First-principles data

## CdMn3Te4 (P-3m1), at 1.5 GPa
PBE results
remark: doubtful
mean density of states in a window of roughly ±0.2 eV centred on EF: 0.235 states/eV per atom
spin polarisation near the Fermi level: 10.09 %

## ordered Sb₂Se₀.₅Te₂.₅ (P1, no. 1), -1% biaxial strain in the (010) plane
HSE06 results
computed energy gap: 0.30 eV

## PtAl₂ (P4/mmm, no. 123)
PBEsol results
ρ_calc: 7.947 g/cm3
avg. NN distance rNN: 2.566 Å
cell length a: 4.176 Å
c-axis lattice parameter: 2.984 Å
average Pt-site bond length (10 nearest neighbors): 2.650 Å
experiment: PtAl2 (Fm-3m): density 7.963 g/cm³ (X-ray)

## CoAl (R-3m, no. 166), +1% biaxial strain in the (0001) plane
LDA (VWN) results
net magnetization: 0.62 μB/atom

## cubic BaTiO₃, +1.5% uniaxial strain along [110]
GW (G0W0@PBE) results
computed minimum vertical band gap: 3.068 eV
experiment: unstrained BaTiO3 (Pm-3m): band gap 3.41 eV (thermal gap from high-temperature equilibrium conductivity (above 600 C), conductivity minimum vs PO2)

## ordered Ge₀.₅Si₁.₅C₃ (Cm, no. 8)
r2SCAN results
smallest first-neighbour distance of carbon: 1.546 Å
distance from C to its farthest first-shell neighbor: 1.674 Å

## ordered Mg₀.₅Cd₀.₅C₆ (P6/mmm, no. 191)
r2SCAN results
computed energy gap: 0.00 eV

## LiLaTa2O7 (I-4m2)
PBEsol results
directionally averaged hole effective mass (harmonic mean): 1.477 m_0

## BaAl₂HfO₆ (Imm2, no. 44)
r2SCAN results
remark: doubtful: it includes the strain energy of another functional's geometry
ΔEf: -3.24 eV/atom

## Ga5As3Sb2 (R3m), at 4 GPa
PBE results
cell length a: 4.109 Å
c-axis lattice parameter: 50.39 Å
ρ_calc: 5.523 g/cm3
avg. NN distance rNN: 2.475 Å
smallest first-neighbour distance of arsenic: 2.434 Å
distance from As to its farthest first-shell neighbor: 2.491 Å

## MgFeO₃ (R-3, no. 148)
SevenNet-l3i5 (machine-learned potential) results
average volume per atom: 10.4 A^3/atom

## ordered W₀.₅Mo₀.₅O₃, two-dimensional crystal, -1.2% uniaxial strain along a shortest lattice vector
MACE-MPA-0 (machine-learned potential) results
E_strain: 1.289 meV per atom
uniaxial stress (tension positive): -1.873 N/m

## NaSbSe2 (R-3m), on the lattice of NaAsSe2
SevenNet-l3i5+D3(BJ) (machine-learned potential) results
G_Hill: 23.09 GPa
Young's modulus E in the Hill approximation: 62.06 GPa
C11: 107.4 GPa
C12: 53.28 GPa
C13: 48.99 GPa
C33: 84.08 GPa

## VNiSi4 (R-3m)
PBEsol results
ρ_calc: 4.447 g/cm3
avg. NN distance rNN: 2.341 Å
cell length a: 3.644 Å
c-axis lattice parameter: 21.63 Å
average V-site bond length (8 nearest neighbors): 2.505 Å

## SnSi3O8 (P2/m), -1.5% uniaxial strain along [001]
rigid-ion Morse (force field) results
average volume per atom: 9.1 A^3/atom

## TaV2MoSe6 (R3), +2.25% biaxial strain in the (0001) plane
SevenNet-0 (machine-learned potential) results
average volume per atom: 20.7 A^3/atom

## cubic PbTiO₃
PET-OMat-S (machine-learned potential) results
longitudinal wave speed cL in a polycrystal: 5.998 km s⁻¹
transverse acoustic velocity vT in polycrystalline form: 3.334 km s⁻¹
elastic Debye temperature θD: 476.0 K
experiment: PbTiO3 (P4mm): Debye temperature 337 K (polycrystal, calorimetric, specific heat)

## ordered Zr₀.₅Hf₀.₅O₂ (P4/mmm, no. 123)
PBEsol results
ρ_calc: 8.585 g/cm3
avg. NN distance rNN: 2.186 Å
cell length a: 3.574 Å
c-axis lattice parameter: 5.054 Å
average Hf-site bond length (8 nearest neighbors): 2.185 Å

## Li₄NCl (R-3m, no. 166)
PBE results
computed energy gap: 1.88 eV

## rock-salt PbSe (Fm-3m), +1.6% biaxial strain in the (110) plane
GW (G0W0@PBE) results
computed energy gap: 0.52 eV
experiment: unstrained PbSe (Fm-3m): band gap 0.27 eV (powder, diffuse reflectance)

## TiVSi₂ (Pmmm, no. 47)
WC results
mean density of states in a window of roughly ±0.2 eV centred on EF: 0.674 states/eV per atom
mean magnitude of the group velocity on the Fermi surface: 3.934 10⁵ m/s

## La2PtO4 (I4/mmm)
optB86b-vdW results
remark: doubtful
mean density of states in a window of roughly ±0.2 eV centred on EF: 0.272 states/eV per atom

## Ag₃Cu₃Al₂ (R-3m, no. 166), -3.6% biaxial strain in the (0001) plane, other dimensions held
EAM (force field) results
E_strain: 27.42 meV per atom
mean in-plane normal stress in the tension-positive convention: -8.738 GPa

## ordered Si₀.₂₅Ge₀.₇₅O₂ (P3m1, no. 156)
revPBE results
remark: doubtful: it includes the strain energy of another functional's geometry
ΔEf: -1.63 eV/atom